{"compound": "Cs4Ge3S3", "space_group": "Fmm2", "system": "at 0.5 GPa", "method": "r²SCAN", "average volume per atom [Å³ per atom]": 36}
{"compound": "B2 MgAu", "space_group": "Pm-3m", "method": "PBEsol", "average volume per atom [Å³ per atom]": 17, "expt.": "volume = 17.48 Å³/atom (diffraction)"}
{"compound": "CaNi2P2", "space_group": "I4/mmm", "system": "+3.6% uniaxial strain along [001]", "method": "MACE-MPA-0 (machine-learned potential)", "average volume per atom [Å³ per atom]": 15}
{"compound": "RbTi2PCl6", "space_group": "P4/mmm", "method": "PET-OMat-S (machine-learned potential)", "average volume per atom [Å³ per atom]": 25}
{"compound": "SnGeO4", "space_group": "Cmmm", "system": "+1% uniaxial strain along [100]", "method": "rigid-ion Morse (force field)", "average volume per atom [Å³ per atom]": 11}
{"compound": "Sc2GaAlO6", "space_group": "R3", "system": "+1.5% biaxial strain in the (0001) plane", "method": "MACE-MPA-0 (machine-learned potential)", "average volume per atom [Å³ per atom]": 11}
{"compound": "Hg3Zn5S8", "space_group": "P3m1", "system": "+3% biaxial strain in the (0001) plane", "method": "PBE", "average volume per atom [Å³ per atom]": 23}
{"compound": "Cd3SnSe3Te", "space_group": "P3m1", "method": "PBEsol", "average volume per atom [Å³ per atom]": 31}
{"compound": "HfSnTiN3", "space_group": "P3m1", "method": "MACE-MPA-0 (machine-learned potential)", "average volume per atom [Å³ per atom]": 13}
{"compound": "NbTiN2", "space_group": "P-6", "method": "SevenNet-l3i5 (machine-learned potential)", "average volume per atom [Å³ per atom]": 11}
{"compound": "AuMnP", "space_group": "P-62m", "method": "MACE-MPA-0 (machine-learned potential)", "average volume per atom [Å³ per atom]": 16}
{"compound": "AuGaNI", "space_group": "R3m", "method": "r2SCAN+D3(BJ)", "average volume per atom [Å³ per atom]": 21}
{"compound": "Ca4Bi2O", "space_group": "I4/mmm", "method": "r²SCAN", "average volume per atom [Å³ per atom]": 26}
{"compound": "Ga2TeSe", "space_group": "R3m", "method": "SevenNet-0+D3(BJ) (machine-learned potential)", "average volume per atom [Å³ per atom]": 27}
{"compound": "TiSi2O6", "space_group": "C2", "system": "-1% uniaxial strain along [010]", "method": "MACE-MPA-0 (machine-learned potential)", "average volume per atom [Å³ per atom]": 15}
{"compound": "InGaTe2", "space_group": "I222", "method": "PET-OMat-S (machine-learned potential)", "average volume per atom [Å³ per atom]": 31}
{"compound": "PbZrSe3", "space_group": "R3m", "method": "rev-vdW-DF2", "average volume per atom [Å³ per atom]": 27}
{"compound": "In3P2As", "space_group": "P3m1", "method": "GFN1-xTB (tight binding)", "average volume per atom [Å³ per atom]": 27}
{"compound": "Fe3ZnMn4O12", "space_group": "R-3", "method": "PBE+U", "average volume per atom [Å³ per atom]": 10}
{"compound": "Pb2ZrTiO6", "space_group": "Fm-3m", "system": "at 2.5 GPa", "method": "PBE", "average volume per atom [Å³ per atom]": 13}
{"compound": "ZrMoSi4", "space_group": "P2", "method": "r²SCAN", "average volume per atom [Å³ per atom]": 15}
{"compound": "InB7N8", "space_group": "Amm2", "system": "at 1 GPa", "method": "rev-vdW-DF2", "average volume per atom [Å³ per atom]": 9}
{"compound": "antiperovskite Cr3GaN", "space_group": "Pm-3m", "system": "-2.4% biaxial strain in the (001) plane", "method": "PBE", "average volume per atom [Å³ per atom]": 11}
{"compound": "Ga3Al3N5As", "space_group": "Cm", "method": "MACE-MPA-0 (machine-learned potential)", "average volume per atom [Å³ per atom]": 13}
{"compound": "ScLuAl2O6", "space_group": "P-3m1", "method": "LDA", "average volume per atom [Å³ per atom]": 10}
{"compound": "Pb2AsTaO6", "space_group": "P4/mmm", "system": "at 8 GPa", "method": "PET-OMAD-S (machine-learned potential)", "average volume per atom [Å³ per atom]": 13}
{"compound": "RuAl2B6", "space_group": "R-3m", "system": "R-3m order with 67% unlike pairs", "method": "PET-OMAD-S (machine-learned potential)", "average volume per atom [Å³ per atom]": 8}
{"compound": "Zn2SSe", "space_group": "P3m1", "system": "P3m1 order with 38% unlike pairs", "method": "PBEsol", "average volume per atom [Å³ per atom]": 21}
{"compound": "Rb2TaNbO6", "space_group": "Pmm2", "method": "PBE", "average volume per atom [Å³ per atom]": 14}
{"compound": "α-Si3N4", "system": "+0.8% uniaxial strain along [0001]", "method": "PET-OMAD-S+D3(BJ) (machine-learned potential)", "average volume per atom [Å³ per atom]": 10, "expt.": "unstrained Si3N4 (P31c): volume = 10.49 Å³/atom (diffraction)"}
{"compound": "CuZnSn4O10", "space_group": "Amm2", "method": "r²SCAN", "average volume per atom [Å³ per atom]": 13}
{"compound": "Pb5SeTe4", "space_group": "I4/mmm", "method": "PET-OMAD-S (machine-learned potential)", "average volume per atom [Å³ per atom]": 32}